At the DFT-PBEsol level, niobium phosphide (NbP) [I41md] shows a Voigt–Reuss–Hill shear modulus of 113.2 GPa, an E_VRH of 286.6 GPa, an elastic tensor component C11 of 347.6 GPa, an elastic tensor component C12 of 169.7 GPa, an elastic tensor component C13 of 133.5 GPa and an elastic tensor component C33 of 282.4 GPa. In the lab, NbP (I41md) shows a C11 of 350 GPa (tetragonal non-centrosymmetric, single crystal, 77 K, ultrasound pulse-echo) and a C33 of 270 GPa (tetragonal non-centrosymmetric, single crystal, 77 K, ultrasound pulse-echo).

At the SevenNet-0 (machine-learned potential) level, magnesium aluminate (MgAl2O4) [R3m] shows a Voigt–Reuss–Hill shear modulus of 93.40 GPa, an E_VRH of 238.2 GPa and a ΔE (vs. Imma phase) of 3.72 meV atom⁻¹. Measurements on MgAl2O4 (Fd-3m) find a shear modulus of 107 GPa (ceramic, extrapolated to zero porosity). Measurements on MgAl2O4 (spinel, Fd-3m) find a Young's modulus of 240 GPa (ceramic, sintered, 3-10% porosity).